Zn3Cd2S3Se2 (R3m, rhombohedral) was studied in r2SCAN, where its atomic volume equals 23.0 A^3/atom. Rb2H2Te (C2/c, monoclinic) (-0.8% biaxial strain in the (100) plane) was studied in mBEEF, where its atomic volume equals 31.9 A^3/atom. As measured, CuInO2 (R-3m) has a volume of 13.60 Å³/atom (diffraction). 2H-CuInO2 (P6_3/mmc, hexagonal) was studied in PBEsol, where its atomic volume equals 13.7 A^3/atom. Within vdW-DF3-opt1, AlCuNi (Cmcm, orthorhombic) (-1.2% biaxial strain in the (010) plane) is found to have an atomic volume of 11.5 A^3/atom.